{"formula": "ordered Fr3SeI0.5Br0.5", "sg": "P-6m2", "xc": "DFT (PBEsol)", "volume [Å3/atom]": 56.2}
{"formula": "In3Ga2AsP4", "sg": "R3m", "xc": "PET-MAD-S 1.6 (machine-learned potential)", "volume [Å3/atom]": 24.0}
{"formula": "LiS2", "sg": "P2_1/c", "xc": "HSE06 hybrid DFT", "volume [Å3/atom]": 20.4}
{"formula": "Ba4Mg2BiAsSb2", "sg": "Pm", "xc": "PET-MAD-S 1.6 (machine-learned potential)", "volume [Å3/atom]": 37.1}
{"formula": "ordered In0.5Ga0.5Te", "sg": "P3m1", "xc": "r²SCAN+rVV10", "volume [Å3/atom]": 33.0}
{"formula": "YZrIr2Al", "sg": "I-4m2", "case": "-2.4% uniaxial strain along [001]", "xc": "mBEEF", "volume [Å3/atom]": 19.5}
{"formula": "K2BaMo2O8", "sg": "R-3m", "case": "+2% [1-100] uniaxial strain", "xc": "DFT (PBEsol)", "volume [Å3/atom]": 17.0}
{"formula": "YBiSe2F2", "sg": "Pm", "xc": "r²SCAN+rVV10+SOC", "volume [Å3/atom]": 20.5}
{"formula": "Cs2CaMgAs2", "sg": "P-4m2", "xc": "PET-OMat-S (machine-learned potential)", "volume [Å3/atom]": 34.8}
{"formula": "ZnSnP2", "sg": "R3m", "xc": "DFT (PBEsol)", "remark": "doubtful: it relaxed to a cell whose proportions differ from the given one's by over 8%", "volume [Å3/atom]": 22.3}
{"formula": "Y4HfZrP6", "sg": "Cmmm", "xc": "PET-OMat-S (machine-learned potential)", "volume [Å3/atom]": 21.0}
{"formula": "Ti3FeIrGa3", "sg": "P-6", "xc": "DFT (PBEsol)", "volume [Å3/atom]": 14.7}
{"formula": "YScIn2N4", "sg": "I4/mmm", "case": "at 8 GPa", "xc": "DFT-LDA", "volume [Å3/atom]": 12.0}
{"formula": "Ge5C", "sg": "P2_1", "case": "+3% [010] uniaxial strain", "xc": "DFT (PBEsol)", "volume [Å3/atom]": 17.0}
{"formula": "SrMg2SbBi", "sg": "P3m1", "xc": "WC", "volume [Å3/atom]": 30.6}
{"formula": "Sr4Rh4PbSi3", "sg": "I4mm", "xc": "r2SCAN meta-GGA", "volume [Å3/atom]": 25.6}
{"formula": "HgAl2SeTe3", "sg": "P1", "xc": "r2SCAN meta-GGA", "volume [Å3/atom]": 31.3}
{"formula": "Ti2Mo", "sg": "I4/mmm", "xc": "PET-OMAD-S (machine-learned potential)", "volume [Å3/atom]": 15.9}
{"formula": "Cu3BS4", "sg": "I-42m", "xc": "HSE06 hybrid DFT", "volume [Å3/atom]": 15.9}
{"formula": "sphalerite-type CdTe", "case": "at 4 GPa", "xc": "AM05", "volume [Å3/atom]": 32.3, "lab value": "CdTe (F-43m) at ambient pressure: volume 34.01 Å³/atom (diffraction)"}
{"formula": "Hg2ZnSeTe2", "sg": "Imm2", "case": "-1.2% uniaxial strain along [100]", "xc": "SOGGA11", "volume [Å3/atom]": 33.5}
{"formula": "Na6OTe2", "sg": "Fm-3m", "xc": "DFT-LDA", "volume [Å3/atom]": 23.0}
{"formula": "HfTa3Nb2C6", "sg": "P3m1", "xc": "revTPSS", "volume [Å3/atom]": 11.3}
{"formula": "BaAuIn3", "sg": "I4mm", "case": "+1% biaxial strain in the (110) plane", "xc": "DFT (PBEsol)", "volume [Å3/atom]": 27.3}